Calculated properties

| formula | symmetry | theory | remark | bulk-to-shear modulus ratio | longitudinal wave velocity [km s⁻¹] | shear sound velocity [km s⁻¹] | average elastic wave velocity vm [km s⁻¹] | Debye temperature TD [K] | lower limit of lattice thermal conductivity [W/(m K)] | measured |
|---|---|---|---|---|---|---|---|---|---|---|
| tetragonal CuPdLa4 | #124 | DFT-r2SCAN | metallic, and in good metals electrons carry most of the heat | 4.24 | 2.88 | 1.22 | 1.38 | 133 | 0.31 | - |
| hexagonal Sn2CoHf6 | #189 | DFT-r2SCAN | metallic, and in good metals electrons carry most of the heat | 1.80 | 4.28 | 2.42 | 2.69 | 292 | 0.68 | - |
| rhombohedral Co2Fe3TiP6O24 | #146 | r²SCAN+U | - | 2.72 | 7.52 | 3.74 | 4.19 | 546 | 1.6 | - |
| triclinic C8H24Cl2CuN4O8 | #2 | r²SCAN+rVV10 | - | 2.26 | 3.66 | 1.93 | 2.16 | 316 | 1.0 | - |
| La2CoIrO6 | P21/c | r²SCAN+U | - | 3.94 | 5.26 | 2.29 | 2.59 | 331 | 1.0 | - |
| monoclinic ScNiZnO4 | #15 | r²SCAN+U | - | 2.49 | 7.15 | 3.66 | 4.10 | 551 | 1.6 | - |
| ScPd2Pb | Fm-3m | DFT-r2SCAN | metallic, and in good metals electrons carry most of the heat | 4.45 | 3.88 | 1.61 | 1.82 | 206 | 0.57 | - |
| monoclinic Cr2PtO8 | #12 | r²SCAN+rVV10 | - | 1.52 | 3.71 | 2.20 | 2.44 | 312 | 0.84 | - |
| ZnNiP2O7 | P21/c | r²SCAN+U | - | 2.12 | 7.16 | 3.86 | 4.30 | 579 | 1.7 | - |
| VPd2Pt3 | P21/m | DFT-r2SCAN | metallic, and in good metals electrons carry most of the heat | 2.49 | 4.68 | 2.39 | 2.68 | 326 | 0.88 | - |
| tetragonal ZnLa2BaS5 | #140 | DFT-r2SCAN | - | 1.80 | 4.75 | 2.68 | 2.98 | 307 | 0.67 | - |
| monoclinic Co3P4O14 | #14 | r²SCAN+U | - | 1.32 | 6.16 | 3.78 | 4.17 | 548 | 1.5 | - |
| orthorhombic ReUB4 | #65 | DFT-r2SCAN | metallic, and in good metals electrons carry most of the heat | 1.16 | 6.60 | 4.18 | 4.60 | 629 | 1.8 | - |
| La6PdCu | I4/mmm | DFT-r2SCAN | metallic, and in good metals electrons carry most of the heat | 2.16 | 3.01 | 1.61 | 1.80 | 170 | 0.35 | - |
| Fe2B | Fddd | DFT-r2SCAN | metallic, and in good metals electrons carry most of the heat | 1.75 | 7.48 | 4.26 | 4.73 | 673 | 2.0 | Fe2B (I4/mcm): Debye temperature = 620 K (polycrystal, 92.5% dense, from elastic constants, sing-around sound velocities) |
| triclinic C15H13KN2OS2 | #2 | r²SCAN+rVV10 | - | 2.74 | 3.47 | 1.72 | 1.93 | 260 | 0.79 | - |